Computed values

According to DFT-LDA, ScCuZnAl (F-43m) has a volume per atom of 14.5 A^3/atom.

At the PET-OMat-S (machine-learned potential) level, Na₂SnH₆ (Fm-3m) shows a G_Hill of 4.65 GPa, a VRH-averaged elastic modulus E of 12.95 GPa, an elastic modulus C11 of 23.06 GPa, an elastic modulus C12 of 18.31 GPa, an elastic modulus C44 of 7.28 GPa and a ν_VRH of 0.392.

At the r²SCAN level, V₃Cu (Pm-3n) shows a DOS within ~0.2 eV of EF of 1.166 states/eV per atom, a spin polarization near EF of 35.42 % and a maximum spin magnetic moment on a single atom of 0.404 μ_B.

At the r2SCAN+SOC level, K2SrTa2O7 (I4/mmm) (at 12 GPa) shows a volume per atom of 13.2 A^3/atom. Experimentally, K2SrTa2O7 (I4/mmm) at ambient pressure has a volume of 14.42 Å³/atom (diffraction).

At the MACE-MPA-0 (machine-learned potential) level, VCuPd₂ (F222) shows a largest normal-mode wavenumber at the simulation cell's Brillouin-zone center of 214.0 1/cm.

At the HISS+SOC level, BaZrPt (P4/nmm) shows a DOS within ~0.2 eV of EF of 0.853 states/eV per atom.

According to rVV10, Zr₃SSe₅ (P3m1) (under 2 GPa) (remark: without LO-TO splitting) has a highest phonon wavenumber at q = 0 (without LO–TO splitting) of 305 1/cm.

At the r2SCAN-L level, SrAu₄In (F-43m) shows a volume per atom of 22.0 A^3/atom.

According to r2SCAN+rVV10, 2H-vanadium ditelluride (P6₃/mmc) has a volume per atom of 26.4 A^3/atom. Measurements on VTe2 (C2/m) find a volume of 24.47 Å³/atom (diffraction).

At the HSE level, CuHf₂As₃ (P-4m2) shows a ΔEf of -0.75 eV/atom.

At the r²SCAN level, MgSc₂HfO₆ (R-3) shows a ΔEf of -3.62 eV/atom.

According to GGA-PBEsol, Sr₃Sc₂Cu₂O₅Se₂ (I4/mmm) (remark: without LO-TO splitting) has a highest phonon wavenumber at q = 0 (without LO–TO splitting) of 738 1/cm.

According to r²SCAN, In₄AlAs₃Sb₂ (Imm2) has a ΔEf of -0.33 eV/atom.

According to r²SCAN, MgCu₂In (Fm-3m) has a DOS within ~0.2 eV of EF of 0.200 states/eV per atom, an average band velocity magnitude at EF of 13.33 10⁵ m/s, a G_Hill of 42.02 GPa, a VRH-averaged elastic modulus E of 109.7 GPa, an elastic modulus C11 of 115.8 GPa and an elastic modulus C12 of 82.51 GPa.

According to DFT-LDA, AgZnAlSe₃ (Cm) has a theoretical Eg^dir of 0.543 eV.

At the SCAN0 level, MgBeGe₂As₄ (I-4) (lattice fixed to that of MgBeGe₂P₄) shows a theoretical bandgap of 2.27 eV.

According to HSE, KSrBiBr6 (P312) has a volume per atom of 40.7 A^3/atom.

According to r²SCAN, HfZr₃Ir₄As₄ (P-43m) has a ΔEf of -1.05 eV/atom.

According to r²SCAN, Na₂ZnSnSTe₃ (Cm) (remark: without LO-TO splitting) has a highest phonon wavenumber at q = 0 (without LO–TO splitting) of 302 1/cm.

At the SCAN+rVV10 level, Sr₃Ga₂S₆ (I4/mmm) shows a volume per atom of 23.6 A^3/atom.

At the DFT-LDA level, Mg₂CuGaS₄ (I-42m) shows a ΔEf of -1.08 eV/atom.

At the GGA-PBEsol level, YNaO2 (C2/m) (remark: doubtful: it relaxed to a cell whose proportions differ from the given one's by over 8%) shows a volume per atom of 13.7 A^3/atom. Measurements on YNaO2 (C2/c) find a volume of 13.62 Å³/atom (diffraction).

At the CHGNet 0.3.0 (machine-learned potential) level, BaVO₂ (R-3m) (remark: not the ground state) shows an elastic modulus C44 of 61.60 GPa, a ν_VRH of 0.293, a longitudinal sound speed in the polycrystalline material of 5.124 km s⁻¹, a S-wave velocity of the polycrystalline material of 2.775 km s⁻¹ and a Debye temperature ΘD from the average sound velocity of 373.0 K.

At the DFT-LDA level, In₄N₃Sb (Pmm2) shows a DOS within ~0.4 eV of EF of 0.175 states/eV per atom.